Computed values

Al3BO6 (Pm), hydrogen interstitial
functional: r²SCAN
binding energy of a single interstitial H atom: -2.21 eV
volume change on inserting one H atom: 0.2 Å3
total magnetic moment of the cell with one extra H atom relative to the pristine cell: 1 μ_B

CsRb2K(TeO3)2 (P-3)
functional: r2SCAN+rVV10
CB to CB+1 separation ΔE at the CBM k-point: 0.91 eV
minimum VB1–VB2 splitting over states near the VBM: 0.33 eV
mh* along the lightest direction: 1.09 mₑ
hole effective mass in the heaviest direction: 2.31 mₑ
absolute VBM offset between spin channels: 0.00 eV
energy separation between the highest and second-highest valence bands at the VBM k-point: 0.53 eV

O4Tl3V (P6_3), gap: HSE06
functional: the Bethe-Salpeter equation (on r2SCAN's bands)
Bethe-Salpeter binding energy Eb of the first singlet exciton: 0.787 eV
energy offset ΔE of the lowest optically bright exciton from the lowest singlet state: 4 meV
energy of the first non-dark singlet exciton relative to the lowest singlet: 4 meV
energy of the lowest singlet exciton relative to the lowest triplet: 215.6 meV

AlGa2Ni3 (Cmmm)
functional: r²SCAN
bulk elastic modulus: 177 GPa

Nb4Ru4Si7 (I4/mmm)
functional: r²SCAN
cell volume per atom: 14.4 Å^3/atom

AlBaO6SbSr (F-43m)
functional: r²SCAN
cell volume per atom: 12.2 Å^3/atom

Cu15Sb4SiTe20 (I-4)
functional: r²SCAN
cell volume per atom: 27.4 Å^3/atom

MgSnN2 (Pna21)
functional: HSE06
theoretical bandgap energy: 2.27 eV
measured: MgSnN2 (alloy, Fm-3m): band gap = 2.3 eV

Cr2HfO8 (P-3m1)
functional: DD-r2SCANH with spin-orbit coupling
bandgap difference (lowest direct − fundamental, DD-r2SCANH): 0.09 eV

Mo2NaO5 (C2/m)
functional: r²SCAN
E_form: -2.02 eV per atom

Ir3O13Pb4Pt (R3m)
functional: r²SCAN
E_form: -1.08 eV per atom

B3C22Rb2 (Cmmm)
functional: r²SCAN
cell volume per atom: 14.7 Å^3/atom

OSi3Ti5 (P6_3/mcm), helium interstitial
functional: r²SCAN
binding energy of a single interstitial He atom: -3.75 eV
volume change on inserting one He atom: 10.4 Å3
total magnetic moment of the cell with one extra He atom relative to the pristine cell: 0.00 μ_B

Bi19LiMg19Na18RhSr2 (P1)
functional: r2SCAN+rVV10
remark: the magnetic order is undecided
largest site-resolved magnetic moment: 0.08 μ_B
saturation magnetization: 0.01 T
magnitude of the spin polarisation of the Fermi-level density of states: 79 %

BaNa2Pb2Se3Te (R3m)
functional: r2SCAN+rVV10
Eb (hydrogenic acceptor): 35.1 meV
hydrogenic acceptor radius: 5.0 Å
donor level depth EC − ED (hydrogenic model): 2.8 meV
donor Bohr radius: 57.8 Å
ε_static (point-charge screening): 47.4

B2Mo5Si T2 phase
functional: r²SCAN
magnetic moment per atom: 0.00 μ_B/atom

Ca2O7SbTa (Imma)
functional: r²SCAN
cell volume per atom: 12.8 Å^3/atom

Be3N2 (P63/mmc), interstitial Cu
functional: r2SCAN, against HSE06's band edges
position of the defect's donor level below E_CBM: 0.23 eV
distance of the deepest charge transition level from the closer band edge: 0.79 eV

TaW4 (I4/m)
functional: OFR2
E_form: -0.08 eV per atom

AgPb4V3O12 (P-3)
functional: HSE06
magnetic moment per atom: 0.00 μ_B/atom

IrNi2Pt(10-17) surface (R-3m)
functional: r²SCAN
surface energy σ: 2.19 J m-2

AsB3P2 (Cmc2_1), start: r²SCAN
functional: GW (G₀W₀@r2SCAN)
theoretical bandgap energy: 1.86 eV

KS3W (P-1), non-spin-polarized
functional: r2SCAN+rVV10
theoretical density: 4.21 g cm⁻³
cohesion energy: 4.68 eV per atom

S4ScY2 (I4/mmm)
functional: r²SCAN
bulk elastic modulus: 82 GPa

CNTi3 (P3m1)
functional: r²SCAN
remark: the magnetic order is undecided
magnetic moment per atom: 0.00 μ_B/atom

Os2Re2YZr(10-10) surface (P3m1)
functional: r²SCAN
surface energy σ: 2.48 J m-2

Au2Hf2N(0001) surface (P-3m1)
functional: r²SCAN
surface energy σ: 1.01 J m-2

inverse spinel Al2NiO4 (Imma)
functional: r2SCAN+U
shear modulus μ: 82 GPa
Young's modulus (Y): 218 GPa

Ir2Ni3Pt2 (R-3m)
functional: r²SCAN
bulk elastic modulus: 252 GPa

Br3CsSr (Pnma)
functional: HSE06
theoretical bandgap energy: 5.75 eV

Ru3Zn(001) surface (P2_1/m)
functional: r²SCAN
surface energy σ: 1.78 J m-2

CoHPO3·H2O (Pmn2_1)
functional: r2SCAN+U+rVV10
theoretical bandgap energy: 3.57 eV